Simulation summary

We ran TASK on Fe1 K1 Se2 (space group C2/c, monoclinic) (+1.5% (001) biaxial strain) and found that its largest atomic spin magnetic moment is 3.577 μB. Experimentally, unstrained Fe1 K1 Se2 (C2/c) has an ordered moment of 3 μB (for Fe, moment perpendicular to chain).
We ran DFT-LDA on Mg5 Ni3 O8 (space group R-3m, rhombohedral) (120° spin structure) and found that its largest atomic spin magnetic moment is 1.514 μB and its ΔE with respect to the FM-start solution is 27.75 meV per Ni atom.
We ran HSE on K3OsS4 (space group I4/mmm) and found that its largest atomic spin magnetic moment is 0.853 μB.
When Co1 Cu1 O6 Y2 (space group R-3, rhombohedral) is calculated with GGA-PBEsol (remark: doubtful), the largest atomic spin magnetic moment is 0.704 μB.
When Co1 Mn1 Se2 (space group P-4m2, tetragonal) is calculated with HSE (remark: doubtful), the largest atomic spin magnetic moment is 4.093 μB.
We ran HSE on Ba4NiAsO8 (space group Cmmm) (on the lattice of Ba4NiSbO8) and found that its largest atomic spin magnetic moment is 1.178 μB.
We ran TM on Br2 Cr2 O1 S1 (space group Pmmn, orthorhombic) (pressure: 1 GPa) and found that its largest atomic spin magnetic moment is 2.977 μB.
We ran PBEsol+SOC on LaNiO6Br (space group P312) (remark: not the ground state) and found that its largest atomic spin magnetic moment is 1.500 μB and its largest single-atom μ<sub>orb</sub> (magnitude) is 0.121 μB.
When La4 Ni3 O10 Pt1 (space group P-1, triclinic) is calculated with HSEsol, the largest atomic spin magnetic moment is 1.707 μB.
When Mn1 O3 Ti1 (space group R3c, rhombohedral) (pressure: 10 GPa) is calculated with GGA-PBEsol, the largest atomic spin magnetic moment is 3.941 μB. Experiment gives Mn1 O3 Ti1 (R3c) at ambient pressure an ordered moment of 3.9 μB (for Mn, 2 K, neutron diffraction).
We ran r²SCANh on Fe1 Li1 Lu2 O6 (space group R-3, rhombohedral) (spin spiral, turn angle 120°) and found that its largest atomic spin magnetic moment is 2.552 μB and its energy relative to the FM-initialized state is -5.966 meV per Fe atom.
We ran HSE on Cr1 F6 Ga1 (space group R-3, rhombohedral) (in the CrAlF<sub>6</sub> lattice) and found that its largest atomic spin magnetic moment is 2.856 μB.
When Br3 Fe1 (space group R-3, rhombohedral) is calculated with r²SCAN+rVV10, the largest atomic spin magnetic moment is 3.949 μB. Experimentally, it has an ordered moment of 4.9 μB (single crystal, for Fe, 4.8 K, single-crystal neutron diffraction).
We ran HSE on PtNiF2 (space group R-3m) (+3.6% biaxial strain in the (0001) plane) and found that its largest atomic spin magnetic moment is 1.753 μB.
We ran r²SCAN on Br2 Cu1 Fe1 I2 (space group P1, triclinic) (+2% biaxial (010) strain at constant perpendicular cell length) and found that its largest atomic spin magnetic moment is 3.733 μB, its energy difference ΔE with respect to the unstrained lattice is 1.979 meV/atom and its average in-plane stress (tensile positive) is 0.440 GPa.
When Co1 Cu2 I4 (space group Fmm2, orthorhombic) (+2.25% biaxial (001) strain at constant perpendicular cell length) is calculated with r²SCAN, the largest atomic spin magnetic moment is 2.410 μB, the median energy of optical excitations is 5.391 eV, the energy difference ΔE with respect to the unstrained lattice is 4.317 meV/atom and the average in-plane stress (tensile positive) is 1.031 GPa.
We ran HSE on Y2V2O7 (space group Fd-3m) and found that its largest atomic spin magnetic moment is 0.999 μB.
We ran rev-vdW-DF2 on Mn1 Mo1 Se3 Te1 (space group Pm, monoclinic) and found that its largest atomic spin magnetic moment is 1.647 μB.
We ran HSE on F6 Mg1 Mn1 (space group P312, trigonal) and found that its largest atomic spin magnetic moment is 2.865 μB.
We ran r²SCAN on Cu1 Mn1 O2 (space group P-1, triclinic) (uniaxially strained by +0.5% along [100]) and found that its largest atomic spin magnetic moment is 3.704 μB, its energy difference ΔE with respect to the unstrained lattice is 0.134 meV/atom and its axial stress under uniaxial loading (tensile positive) is 1.054 GPa. In the lab, unstrained Cu1 Mn1 O2 (triclinic low-temperature crednerite (C-1 setting), P-1) shows an ordered moment of 3.03 μB (for Mn, 4 K, neutron powder diffraction).
We ran r²SCAN+rVV10 on Br3 Mn1 (space group R-3, rhombohedral) (in the ferromagnetic phase) and found that its largest atomic spin magnetic moment is 3.972 μB.
We ran r²SCAN on Mn2O3 (space group R-3) (-1% biaxial strain in the (0001) plane) and found that its largest atomic spin magnetic moment is 4.691 μB. Experimentally, unstrained Mn2O3 (Pbca) has an ordered moment of 4.2 μB (for Mn, 2 K, neutron powder diffraction).
We ran GGA-PBEsol on Br6 Os1 Rb1 (space group R-3m, rhombohedral) (pressure: 1 GPa) and found that its largest atomic spin magnetic moment is 1.765 μB.
When YFe4Cu3O12 (space group Im-3) (spins up-up-down-down) is calculated with DFT-LDA, the largest atomic spin magnetic moment is 1.344 μB and the energy relative to the FM-initialized state is 42.56 meV per Fe atom.